First-principles data

r²SCANh gives rhombohedral BaIn2P2 (barium indium phosphide) (R-3m, #166) a calculated energy gap of 0.76 eV. HSE06 gives orthorhombic SrTiO3 (strontium titanium oxide) (Pnma, #62) (lattice fixed to that of CaTiO3) a calculated energy gap of 3.56 eV. Measurements on unstrained SrTiO3 (Pm-3m) find a band gap of 3.2 eV (powder, photoelectrochemical photocurrent spectrum). LDA gives BaSr3Mg2Sb4 (Cm) a calculated energy gap of 0.74 eV. PBEsol+DMFT gives rhombohedral CoPtF6 (cobalt platinum fluoride) (R-3, #148) (under biaxial strain of +1.6% in the (10-10) plane) a calculated energy gap of 2.46 eV. GLLB-SC predicts that trigonal C6Si5Sn (P3m1, #156) (under biaxial strain of -2.4% in the (0001) plane, other dimensions fixed) has a calculated energy gap of 1.29 eV. PBEsol predicts that monoclinic ClCsNaO2 (Cm, #8) has a calculated energy gap of 0.00 eV. HSE06 predicts that tetragonal Ta-Cu-Ru-Rh compound Ta8CuRuRh2 (I4/mmm, #139) (lattice fixed to that of Zr8CuRuRh2) has a calculated energy gap of 0.00 eV. rVV10 gives monoclinic TiTe2 (titanium telluride) (Cm, #8) a calculated energy gap of 0.00 eV. Measurements on TiTe2 (P-3m1) find a band gap of 0 eV (metallic, no gap). r2SCAN predicts that rhombohedral Al5As3Bi2 (R3m, #160) has a calculated energy gap of 0.28 eV. HSE06 predicts that tetragonal Ta-Ir-Ga compound TaIrGa5 (P4/mmm, #123) has a calculated energy gap of 0.00 eV. HSE06 predicts that tetragonal Bi2O2Te (I4/mmm, #139) has a calculated energy gap of 0.28 eV. DD-RSH-CAM gives tetragonal GeN4SiZn2 (I-4, #82) (under biaxial strain of -2% in the (001) plane) a calculated energy gap of 4.76 eV. r²SCAN+D3(BJ) predicts that tetragonal CdHgZn2S4 (cadmium mercury zinc sulfide) (I-42m, #121) has a calculated energy gap of 1.45 eV. HSE06 gives monoclinic Cs2AcLaSe4 (cesium actinium lanthanum selenide) (P2/m, #10) a calculated energy gap of 3.06 eV. DD-RSH-CAM gives HgInAlTe4 (I-4) a calculated energy gap of 1.65 eV. r2SCAN predicts that CaZnGa (P63/mmc) has a calculated energy gap of 0.00 eV. HSE06 gives ReInAl2 (I4/mmm) a calculated energy gap of 0.00 eV. PBEsol predicts that cubic Mg-Zr-Au compound Mg3ZrAu4 (Im-3m, #229) has a calculated energy gap of 0.00 eV. PBEsol predicts that BaAg2Cl8 (I422) has a calculated energy gap of 0.64 eV. HSE06 predicts that tetragonal Nb2As (niobium arsenide) (I4/mmm, #139) has a calculated energy gap of 0.00 eV. HSE06 predicts that TaNb2Ru6Pt3 (C2/m) has a calculated energy gap of 0.00 eV. GW (G₀W₀@r²SCAN) predicts that monoclinic AlBiO3 (aluminum bismuth oxide) (C2/m, #12) (under biaxial strain of -1% in the (001) plane) has a calculated energy gap of 3.99 eV. TASK predicts that CdBeSSe (Pmn21) has a calculated energy gap of 3.43 eV. LAK gives monoclinic Nb-W-Mo compound NbW4Mo (C2/m, #12) (under 2 GPa pressure) a calculated energy gap of 0.00 eV.